Computed values

Ta2VN3 (space group P-6) by r²SCAN (remark: without LO-TO splitting) → top optical phonon 693 cm-1
WSiC2 (space group P3m1, #156) by PET-MAD-S 1.6 (machine-learned potential) (remark: without LO-TO splitting) → top optical phonon 831 cm-1
W2Ta (space group P-3m1, #164) by MACE-MPA-0 (machine-learned potential) (remark: without LO-TO splitting) → top optical phonon 194 cm-1
TiW2 (space group I4/mmm) by PET-OMAD-S (machine-learned potential) (remark: without LO-TO splitting) → top optical phonon 249 cm-1
half-Heusler HfNiSn (space group F-43m) by GGA-PBEsol (remark: without LO-TO splitting) → top optical phonon 230 cm-1
Ti2HfC2N (space group I4mm, #107) by GGA-PBEsol (remark: without LO-TO splitting) → top optical phonon 688 cm-1
rock-salt LiI, uniaxial strain ∥ [001]: -1% by GGA-PBEsol (remark: without LO-TO splitting) → top optical phonon 185 cm-1; vs experiment: LiI (Fm-3m): highest zone-centre phonon = 144 cm⁻¹ (film, far-infrared transmission)
TaIrCo2 (space group P4/mmm, #123) by GGA-PBEsol (remark: without LO-TO splitting) → top optical phonon 246 cm-1